Crystal	Space group	System	experiment	Functional	Remark	Result
VMoIr10	Imm2	-	-	vdW-DF-C09	doubtful: it includes the strain energy of another functional's geometry	enthalpy of formation -0.25 eV/atom
Sr2CN2F2	No. 164	-	-	GW (G0W0 from r2SCAN)	-	theoretical minimum vertical band gap 5.814 eV
(11-20)-oriented HfZr2TiN4 surface	No. 156	6.2 Å film	-	r2SCAN+SOC	-	theoretical band gap 0.00 eV
(111)-oriented Ba2Sr6Au surface	No. 225	14.1 Å film	-	HSE06	doubtful	density of states within about 0.2 eV of the Fermi energy 1.055 states/eV per atom
TiRuNiAl	No. 216	Cu_{Ni}, 1 in 8	-	rev-vdW-DF2	-	density of states within about 0.4 eV of the Fermi energy 0.680 states/eV per atom
IrCo3Ni4	No. 12	-	-	optPBE-vdW	-	density of states within about 0.4 eV of the Fermi energy 1.278 states/eV per atom; spin polarisation in the vicinity of the Fermi level -49.16 %; largest atomic spin magnetic moment 1.668 μB
(001)-oriented Rh2WO6 surface	No. 136	4.5 Å film	-	rMS-RPBEl	doubtful: it includes the strain energy of another functional's geometry	specific surface energy 1.71 J/m2
chromium gallium carbide MAX phase	No. 194	Pb_{Ga}, 12.5% Pb	-	PBEsol	-	cell parameter a 2.870 Å; lattice parameter c 12.41 Å; mean distance between the dopant and its 12 nearest neighbours 2.798 Å; relative change in mean atomic volume 3.052 %
TiPt8	-	(100) film, about 8 Å thick, with Pd for the outermost Pt	-	PBEsol	-	mean nearest-neighbour distance 2.671 Å; distance between the outermost atomic planes 6.862 Å; nearest-neighbour separation between a substitutional atom and the host film 2.647 Å
ZrCo2Ni4	-	(101) film, about 11 Å thick (on the ordered crystal's own axes), with Pt for the outermost Ni	-	r²SCAN	-	net spin moment 0.67 μ_B/atom
Pb4Sn3S7	No. 8	-	-	HSE06	-	theoretical largest gap near EF 0.265 eV; theoretical E_LUMO − E_HOMO 0.265 eV
Pt2NiGa	No. 123	Pd_{Pt}, 1 in 16	-	LDA	-	density of states within about 0.4 eV of the Fermi energy 0.876 states/eV per atom; total spin magnetic moment of the cell 0.000 μB; largest atomic spin magnetic moment 0.000 μB
LaTaN2O	No. 26	neutral O_{i}, 40-atom cell	undoped LaTaN2O (C2/m): band gap = 1.99 eV (powder, diffuse reflectance)	vdW-DF2	-	theoretical largest gap near EF 1.203 eV; theoretical E_LUMO − E_HOMO 1.203 eV
(100)-oriented CrPd8 surface	No. 139	12.3 Å film	-	r²SCAN	not the ground state	density of states within about 0.2 eV of the Fermi energy 1.512 states/eV per atom; spin polarisation in the vicinity of the Fermi level 47.82 %; largest atomic spin magnetic moment 3.381 μB
NpPd2Si2	No. 139	-	-	PBEsol+SOC	not the ground state	density of states within about 0.2 eV of the Fermi energy 1.532 states/eV per atom; largest atomic spin magnetic moment 3.111 μB; magnitude of the largest atomic orbital magnetic moment 3.478 μB
BaSr2Mn2Si4O14	No. 5	-	a = 14.59, b = 7.769, c = 5.141 Å (diffraction structure determination, on the paper's own axes)	r²SCAN	-	cell parameter a 14.66 Å; unit-cell edge length b 7.789 Å; lattice parameter c 5.165 Å; volumetric mass density 4.280 g/cm3; mean nearest-neighbour distance 1.781 Å; angle β between the conventional lattice vectors a and c 93.43 deg